Calculated properties

formula; space group; system; expt.; functional; remark; result
Hf4Se3S5; P3m1; -; -; r2SCAN+D3(BJ); -; frequency of the lowest Γ-point optical mode (negative values denote imaginary frequencies) 59.49 cm⁻¹
Mg2Y3Hf; P4/mmm; -; -; r2SCAN meta-GGA; -; volume 27.6 Å³ per atom
In4NAs2Bi; P3m1; -; -; r2SCAN+SOC; -; volume 27.1 Å³ per atom
KLuSe2; P-3m1; +2% biaxial strain in the (10-10) plane; -; r2SCAN meta-GGA; -; calculated energy gap 2.38 eV
Rb2LiBi; Cmcm; -; -; DFT (PBEsol); -; CBM effective mass 0.10 m_e
Hf3TiCN3; P4/mmm; -; -; r2SCAN+D3(BJ)-ATM+SOC; -; formation energy -1.76 eV/atom
CrB-type niobium monoboride; -; +3% biaxial strain in the (010) plane; unstrained NbB (B_f, Cmcm): band gap 0 eV (a metal, no gap); HSE06 hybrid DFT; -; calculated energy gap 0.00 eV
AgZrRuRh; F-43m; -; -; DFT (PBEsol); -; "electronic density of states near the Fermi level (within about 0.2 eV) 1.114 states/eV per atom; average band velocity magnitude at EF 2.515 10⁵ m/s; G_Hill 42.09 GPa; E_Hill 117.7 GPa; C11 210.9 GPa; C12 183.4 GPa"
Si3CGe2; I-4m2; -1.2% uniaxial strain along [110]; -; HSE06 hybrid DFT; -; volume 17.0 Å³ per atom
K2Mg2Si2O7; P-31m; -; -; DFT (PBEsol); -; volume 11.3 Å³ per atom
ordered Hf0.5Zr0.5O2; I41/a; -; -; r2SCAN meta-GGA; -; "transverse elastic wave velocity in the polycrystal 2.867 km/s; Debye temperature from elastic wave velocities 429.6 K"
LiBeP; R-3m; -; -; DFT (PBEsol); -; CBM effective mass 0.32 m_e
germanium dioxide; P21/c; -; GeO2 (P42/mnm): volume 9.26 Å³/atom (diffraction); r2SCAN+rVV10; -; volume 14.0 Å³ per atom
Ra2LaMoO6; Fm-3m; -; -; DFT (PBEsol); without LO-TO splitting; maximum zone-center phonon frequency (no LO-TO splitting) 751 cm⁻¹
zincblende beryllium sulfide; -; -0.75% biaxial strain in the (110) plane; -; r2SCAN meta-GGA; -; volume 14.3 Å³ per atom
Mn6Zn2CN; Fm-3m; -; -; HISS; -; "electronic density of states near the Fermi level (within about 0.4 eV) 0.124 states/eV per atom; spin polarisation near the Fermi level 42.59 %; largest single-site spin moment (m_max) 3.852 μB"
ordered HfPtZn0.5Hg0.5; C2/m; -; -; r2SCAN meta-GGA; -; electronic density of states near the Fermi level (within about 0.2 eV) 0.342 states/eV per atom
RbLiPtF6; P312; -; -; r2SCAN meta-GGA; doubtful; hole conductivity effective mass (directional harmonic mean) 7.007 m_e
Ca3S2BrCl; Cm; -; -; r2SCAN meta-GGA; -; static dielectric constant 7.6
In2PdNi; P4/mmm; +4.5% shear strain between [001] and [100]; -; PET-OMat-S (machine-learned potential); -; "E_strained − E_unstrained 5.532 meV/atom; shearing stress 2.348 GPa"
Li2TiN2; P-3m1; +2.4% uniaxial strain along [1-100], other dimensions held; -; DD-RSH-CAM; -; calculated minimum direct band gap 2.858 eV
Mg2H2O3; P-3m1; -3% uniaxial strain along [11-20]; -; vdW-DF-cx; without LO-TO splitting; maximum zone-center phonon frequency (no LO-TO splitting) 3664 cm⁻¹
CaMgS2; P4/mmm; -; -; DSH; -; calculated energy gap 3.74 eV
ordered Hf0.2Ti0.8S0.8Se1.2; P3m1; -; -; rVV10; -; "electronic density of states near the Fermi level (within about 0.4 eV) 0.390 states/eV per atom; G_Hill 23.01 GPa; E_Hill 57.33 GPa; C11 111.9 GPa; C12 25.45 GPa; C13 16.32 GPa"
Zn4RhCu; I4/mmm; -; -; DFT (PBEsol); -; "G_Hill 49.26 GPa; E_Hill 128.7 GPa; νH 0.307"
monoclinic gallium(III) sulfide; -; at 2 GPa; Ga2S3 (Cc) at ambient pressure: highest zone-centre phonon 407 cm⁻¹ (powder, Raman scattering); DFT (PBEsol); without LO-TO splitting; maximum zone-center phonon frequency (no LO-TO splitting) 399 cm⁻¹
CaCu2SiS2Se2; Fmm2; -; -; r2SCAN meta-GGA; without LO-TO splitting; maximum zone-center phonon frequency (no LO-TO splitting) 502 cm⁻¹
double perovskite strontium aluminum tantalate; -; -; -; r2SCAN meta-GGA; -; calculated energy gap 4.11 eV
ordered Sc2TiMg0.5Zn0.5N; I4/mmm; -; -; MACE-MPA-0 (machine-learned potential); without LO-TO splitting; maximum zone-center phonon frequency (no LO-TO splitting) 456 cm⁻¹
Sr2Zn3Al; Cm; -; -; DFT (PBEsol); -; room-temperature resistivity 41.8 micro-ohm cm
TiCuGe; P4/nmm; -; -; DFT (PBEsol); -; "C33 258.6 GPa; C44 69.59 GPa; polarization-averaged intraband plasma energy 4.206 eV; in-plane Drude plasma frequency 4.127 eV; c-axis Drude plasma frequency 4.361 eV; product of resistivity and electron mean free path, averaged over directions 12.95 10⁻¹⁶ Ω m²"
TeSe2; C2; -3% uniaxial strain along [010], other dimensions held; -; PET-OMat-S+D3(BJ) (machine-learned potential); "doubtful: it relaxed to a cell whose proportions differ from the given one's by over 8%; without LO-TO splitting"; maximum zone-center phonon frequency (no LO-TO splitting) 180 cm⁻¹